crystal, symmetry, system, method, remark, result, experiment
ordered Ge0.375Si0.625, Pmm2, +1% biaxial strain in the (001) plane, GGA-PBEsol, -, distance from silicon to the furthest atom in its first coordination sphere 2.415 Å; perpendicular strain ε⊥ along the (001) normal -0.804 %, -
B2 NiAl, Pm-3m, -, GGA-PBE, -, formation energy from the elements -0.66 eV/atom, formation enthalpy = -118 kJ/mol (ordered)
NiAs-type SnCu, P63/mmc, -0.5% uniaxial strain along [0001], LAK, -, "near-Fermi-level density of states (DOS, window half-width ≈ 0.2 eV) 0.281 states/eV per atom; mean magnitude of the group velocity on the Fermi surface 11.91 10⁵ m/s", -
CIn2S, R3m, -, SevenNet-0 (machine-learned potential), -, formation energy from the elements 0.25 eV/atom, -
BaO6PbTi2, Amm2, -, SevenNet-l3i5+D3(BJ) (machine-learned potential), -, formation energy from the elements -2.77 eV/atom, -
fcc elemental tin, -, -, GGA-PBEsol, doubtful: the differences between the cells may be largely numerical noise or rounding, bulk modulus K 56 GPa, "Sn (tetragonal, I41/amd): bulk modulus = 58 GPa (298 K)"
Cu3Ni3Sn2, Pm, -1% uniaxial strain along [100], GGA-PBE, -, "near-Fermi-level density of states (DOS, window half-width ≈ 0.2 eV) 0.490 states/eV per atom; strain energy 0.365 meV per atom; stress along the uniaxial loading direction (positive for tension) -0.862 GPa", -
GeO4PbRb2, C2, -, r²SCAN, -, average of the 4 shortest interatomic distances from the Rb site 2.886 Å, -
Co6MnPt, P4/mmm, -0.75% biaxial strain in the (100) plane, GGA-PBEsol, -, volume per atom 10.9 Å^3/atom, -
ordered In0.5Ga0.5P0.75Sb0.25, Cm, -, GGA-PBEsol, -, a 13.70 Å; b 4.088 Å; length of lattice vector c 7.146 Å; theoretical density 4.920 g/cm³; mean NN distance 2.446 Å; angle β between the conventional lattice vectors a and c 100.1 degrees, -
SSeTa, -, nanosheet, GGA-PBEsol, doubtful, vacuum work function 5.63 eV, -
Ni3Ir, Pmm2, -, SevenNet-0 (machine-learned potential), without LO-TO splitting, highest-frequency Γ mode without LO–TO splitting 264 cm⁻¹, -
cubic cadmium(II) telluride, -, -, GGA-PBEsol, without LO-TO splitting, highest-frequency Γ mode without LO–TO splitting 143 cm⁻¹, highest zone-centre phonon = 141 cm⁻¹ (Raman scattering)
AsHf9Mn4, P6_3/mmc, -, GGA-PBE, -, volume per atom 18.5 Å^3/atom, -
LiI, P63mc, -, optB88-vdW, without LO-TO splitting, highest-frequency Γ mode without LO–TO splitting 309 cm⁻¹, "LiI (Fm-3m): highest zone-centre phonon = 144 cm⁻¹ (film, far-infrared transmission)"
HfN6Nb5, R32, -, GGA-PBEsol, -, volume per atom 10.6 Å^3/atom, -